huntite-type GdFe$_{3}$(BO$_{3}$)$_{4}$; HSEsol, Reuss's bound, as under hydrostatic pressure; B$_{0}$: 183 GPa
B20 PtAl (P213); AM05; lattice parameter along the a axis: 4.862 angstrom [lab value: a = 4.864 Å (FeSi type (B20))]
LiSrAl$_{3}$N$_{4}$ (No. 2); MS2; calculated bandgap energy: 3.19 eV [lab value: optical gap = 4.7 eV]
SrGa$_{2}$S$_{4}$ (No. 70), using the r²SCAN-relaxed structure; an optimally tuned hybrid with spin-orbit coupling; calculated bandgap energy: 4.71 eV [lab value: band gap = 4.4 eV (orthorhombic)]
Nb$_{2}$CAs MAX phase; revPBE+D3; B$_{0}$: 229 GPa [lab value: bulk modulus = 224 GPa (MAX phase)]
LaB$_{6}$ (No. 221); DFT (PBE); V/N: 10.2 Å³ per atom [lab value: volume = 10.26 Å³/atom (diffraction)]
diaspore (AlO(OH)); vdW-DF-cx; calculated bandgap energy: 5.89 eV
covellite CuS; DFT-LDA; net magnetic moment μ: 0.00 μ_B/atom